Computed values

KTiOSe (space group Pmm2, #25) by DFT-PBE → average volume per atom 24.3 Å^3/atom
AgZn2InTe4 (silver zinc indium telluride) (space group I-42m, #121) by SevenNet-0 (machine-learned potential) → average volume per atom 32.2 Å^3/atom
La2PdAuSi4 (lanthanum palladium gold silicide) (space group Amm2, #38) by MACE-MPA-0 (machine-learned potential) → average volume per atom 20.5 Å^3/atom
Sc3GaN4 (scandium gallium nitride) (space group P4/mmm, #123) by DFT-r2SCAN → average volume per atom 11.0 Å^3/atom
M'-dysprosium tantalate, -2% [010] uniaxial strain by CHGNet 0.3.0 (machine-learned potential) (remark: not the ground state) → average volume per atom 12.4 Å^3/atom [observed: unstrained DyTaO4 (P2/c): volume 12.36 Å³/atom (diffraction)]
stannous oxide (space group Pmn21, #31) by vdW-DF-cx (remark: doubtful: it relaxed to a cell whose proportions differ from the given one's by over 8%) → average volume per atom 17.7 Å^3/atom [observed: SnO (P4/nmm): volume 17.46 Å³/atom (diffraction)]
rhombohedral Ba2BiTaO6, +1% (0001) biaxial strain by DFT-PBE → average volume per atom 16.4 Å^3/atom
rock salt strontium telluride, +1.2% [001] uniaxial strain by rSCAN → average volume per atom 38.0 Å^3/atom
In2GaB3N6 (space group Cm) by DFT-PBEsol → average volume per atom 9.5 Å^3/atom
Dy-Ni-Al compound Dy3Ni6Al2 (space group Im-3m, #229) by DFT-PBE → average volume per atom 16.0 Å^3/atom [observed: volume 16.12 Å³/atom (diffraction)]
TiNiSi4 (titanium nickel silicide) (space group F222, #22) by SevenNet-l3i5 (machine-learned potential) (remark: doubtful: it relaxed to a cell whose proportions differ from the given one's by over 8%) → average volume per atom 13.2 Å^3/atom
Al2NP (space group Pmn21, #31) by DFT (LDA) → average volume per atom 14.2 Å^3/atom
ZrHfO4 (zirconium hafnium oxide) (space group I-4m2, #119) by CHGNet 0.3.0 (machine-learned potential) → average volume per atom 14.5 Å^3/atom
Mg4Zn3O7 (space group R-3m) by rigid-ion Morse (force field) → average volume per atom 9.3 Å^3/atom
Al2B4N5Sb (space group P-3m1, #164) by PBE+D3(BJ) → average volume per atom 12.2 Å^3/atom
Cd-Zn compound CdZn9 (space group Amm2, #38), -1.5% (001) biaxial strain by SevenNet-0 (machine-learned potential) (remark: doubtful: it relaxed to a cell whose proportions differ from the given one's by over 8%) → average volume per atom 16.1 Å^3/atom